First-principles data

formula & symmetry & case & lab value & theory & remark & result \\
\hline
osbornite (titanium nitride) & - & +2% strain applied along the [001] axis & - & DFT (LDA) & - & lowest optical phonon at the zone centre (negative if imaginary) 490.3 cm⁻¹ \\
GaScO$_{3}$ & Cm & - & - & DFT (r2SCAN) & - & lowest optical phonon at the zone centre (negative if imaginary) 64.41 cm⁻¹ \\
InPd$_{6}$Fe & P4/mmm & - & - & PET-OMat-S (machine-learned potential) & - & lowest optical phonon at the zone centre (negative if imaginary) 92.79 cm⁻¹ \\
Heusler VMn2Al & Fm-3m & - & - & SevenNet-l3i5 (machine-learned potential) & - & lowest optical phonon at the zone centre (negative if imaginary) 122.3 cm⁻¹ \\
RbO & Immm & - & - & DFT (r2SCAN) & - & lowest optical phonon at the zone centre (negative if imaginary) 91.26 cm⁻¹ \\
Ga$_{2}$MgGeN$_{4}$ & I$\bar{4}$ & (001) in-plane biaxial strain of +1.5% & - & DFT-PBEsol & - & lowest optical phonon at the zone centre (negative if imaginary) 201.4 cm⁻¹ \\
Al$_{2}$GaInSb$_{4}$ & P3m1 & (0001) in-plane biaxial strain of -1% & - & DFT-PBEsol & - & lowest optical phonon at the zone centre (negative if imaginary) 18.42 cm⁻¹ \\
CrB (chromium monoboride) & Cmcm & -1% strain applied along the [010] axis & - & DFT-PBEsol & - & lowest optical phonon at the zone centre (negative if imaginary) 289.1 cm⁻¹ \\
Cu$_{3}$NaO$_{2}$ & R$\bar{3}$m & P = 2.5 GPa & - & DFT-PBEsol & - & lowest optical phonon at the zone centre (negative if imaginary) 68.35 cm⁻¹; mean electronic relative permittivity 6.125 \\
TiS$_{2}$ (titanium disulfide) & P$\bar{3}$m1 & +3% (0001) biaxial strain, out-of-plane dimension fixed & - & r2SCAN+rVV10 & - & lowest optical phonon at the zone centre (negative if imaginary) 127.7 cm⁻¹ \\
ScAlSb2 & P3m1 & - & - & DFT (LDA) & - & lowest optical phonon at the zone centre (negative if imaginary) 30.25 cm⁻¹ \\
SnPb3 & Fm-3m & - & - & PET-OMat-S (machine-learned potential) & - & lowest optical phonon at the zone centre (negative if imaginary) 52.21 cm⁻¹ \\
GeHf2O6 & C222 & - & - & MACE-MPA-0 (machine-learned potential) & - & lowest optical phonon at the zone centre (negative if imaginary) -65.77 cm⁻¹ \\
LaHg2 & P6/mmm & on the lattice of LaGa2 & - & PET-OMat-S (machine-learned potential) & - & lowest optical phonon at the zone centre (negative if imaginary) -80.62 cm⁻¹ \\
ZnPbSSe & P4/mmm & - & - & DFT-PBEsol & - & lowest optical phonon at the zone centre (negative if imaginary) -142.1 cm⁻¹ \\
marcasite-type ruthenium diphosphide & Pnnm & (100) in-plane biaxial strain of -3% & - & CHGNet 0.3.0 (machine-learned potential) & - & lowest optical phonon at the zone centre (negative if imaginary) -125.8 cm⁻¹ \\
Sb$_{4}$Bi$_{3}$Br$_{3}$ & C2/m & - & - & PET-OMat-S (machine-learned potential) & - & lowest optical phonon at the zone centre (negative if imaginary) -50.15 cm⁻¹ \\
VNbTiN$_{3}$ & Imm2 & - & - & PET-OMat-S (machine-learned potential) & - & lowest optical phonon at the zone centre (negative if imaginary) -65.73 cm⁻¹ \\
RhCu2Al3 & Fmm2 & - & - & SevenNet-l3i5 (machine-learned potential) & - & lowest optical phonon at the zone centre (negative if imaginary) -57.81 cm⁻¹ \\
MnGa2Al & Fm-3m & - & - & PET-OMat-S (machine-learned potential) & not the ground state & lowest optical phonon at the zone centre (negative if imaginary) -38.28 cm⁻¹ \\
BaSrO2 & R-3m & -4.5% biaxial strain in the (0001) plane & - & PBEsol+D3(BJ) & - & lowest optical phonon at the zone centre (negative if imaginary) 78.61 cm⁻¹; mean electronic relative permittivity 4.254 \\
dhcp copper & - & ε = +1.5% along [11$\bar{2}$0], all other strain components zero & - & PET-OMat-S (machine-learned potential) & - & lowest optical phonon at the zone centre (negative if imaginary) 72.59 cm⁻¹ \\
sellaite (magnesium fluoride) & - & - & electronic permittivity 1.91 (rutile), refractive index 1.378 (at 1000 nm, Kodak Irtran 1), size of the birefringence 0.012 (single crystal, green light, optically positive) & DFT-PBE & - & lowest optical phonon at the zone centre (negative if imaginary) 90.71 cm⁻¹; mean electronic relative permittivity 1.971; long-wavelength refractive index (mean over directions) 1.404; birefringence (extraordinary less ordinary index) 0.011 \\
Cu3In2GaO6 & P-3m1 & - & - & PBEsol+U & - & lowest optical phonon at the zone centre (negative if imaginary) 25.87 cm⁻¹ \\
elpasolite CLLC & Fm$\bar{3}$m & P = 2 GPa & - & PBEsol+D3(BJ) & - & lowest optical phonon at the zone centre (negative if imaginary) 19.39 cm⁻¹ \\
Pd$_{2}$ThSi$_{2}$ & I4/mmm & (001) in-plane biaxial strain of +1.6% & - & DFT (r2SCAN) & - & lowest optical phonon at the zone centre (negative if imaginary) 91.23 cm⁻¹ \\
RuCoAl2 & P4/mmm & - & - & DFT-PBEsol & - & lowest optical phonon at the zone centre (negative if imaginary) 183.1 cm⁻¹ \\
BaTiO$_{3}$ (barium titanate) & Pm$\bar{3}$m & in the unit cell of PbTiO$_{3}$ & - & DFT (LDA) & - & lowest optical phonon at the zone centre (negative if imaginary) 87.53 cm⁻¹ \\
Co$_{6}$MoZr & Pmm2 & - & - & SevenNet-l3i5 (machine-learned potential) & - & lowest optical phonon at the zone centre (negative if imaginary) 60.52 cm⁻¹ \\
Ti$_{3}$CN$_{2}$ & C2/m & - & - & PET-OMat-S (machine-learned potential) & - & lowest optical phonon at the zone centre (negative if imaginary) 173.1 cm⁻¹ \\
MgZnSSe & P3m1 & +3% biaxial strain in the (0001) plane, other dimensions held & - & DFT-PBE & - & lowest optical phonon at the zone centre (negative if imaginary) 60.00 cm⁻¹; mean electronic relative permittivity 5.420 \\
elpasolite dipotassium sodium hexafluoroaluminate & - & (111) in-plane biaxial strain of -1% & unstrained K2NaAlF6 (Fm-3m): refractive index 1.376 (at 589 nm) & DFT-PBEsol & - & lowest optical phonon at the zone centre (negative if imaginary) 36.43 cm⁻¹; mean electronic relative permittivity 2.032; long-wavelength refractive index (mean over directions) 1.425; birefringence (extraordinary less ordinary index) 0.000 \\